{"formula": "ZrGa8", "sg": "I4/mmm", "xc": "PET-OMat-S (machine-learned potential)", "V/N [Å³/atom]": 18.3}
{"formula": "Pd", "case": "under 5 GPa", "xc": "PET-MAD-S 1.6 (machine-learned potential)", "V/N [Å³/atom]": 14.5, "experimental value": "Pd (Fm-3m) at ambient pressure: volume = 14.75 Å³/atom (diffraction)"}
{"formula": "ordered WS0.5Se1.5", "sg": "#164", "case": "20% unlike-species pairs, P-3m1 ordering", "xc": "GFN1-xTB (tight binding)", "V/N [Å³/atom]": 18.3}
{"formula": "Nb2CN", "sg": "Pmmn", "case": "+2% uniaxial strain along [001]", "xc": "DFT (PBEsol)", "V/N [Å³/atom]": 10.9}
{"formula": "L12 TiPd3", "sg": "#221", "xc": "RPBE", "V/N [Å³/atom]": 15.5, "experimental value": "volume = 13.94 Å³/atom (diffraction)"}
{"formula": "Li2PtPdZn4", "sg": "#166", "xc": "MACE-MPA-0 (machine-learned potential)", "V/N [Å³/atom]": 14.2}
{"formula": "NbMoS3Se", "sg": "#156", "case": "under 2 GPa", "xc": "PBE+D3(BJ)", "V/N [Å³/atom]": 17.9}
{"formula": "TaWMo2Si8", "sg": "#119", "case": "ε_biax = +3% in the (001) plane", "xc": "DFT (PBE)", "V/N [Å³/atom]": 14.6}
{"formula": "ordered Mg0.5Zn0.5O", "sg": "#123", "case": "ε_biax = -1.5% in the (001) plane", "xc": "DFT (PBEsol)", "V/N [Å³/atom]": 9.4}
{"formula": "Zn2SSe", "sg": "P-4m2", "xc": "DFT (PBEsol)", "V/N [Å³/atom]": 20.7}
{"formula": "ordered Ta0.25Nb0.75P", "sg": "#5", "case": "-1% [100] uniaxial strain", "xc": "DFT-LDA", "V/N [Å³/atom]": 15.2}
{"formula": "GaBNP", "sg": "#156", "case": "under 15 GPa", "xc": "r2SCAN meta-GGA", "V/N [Å³/atom]": 11.0}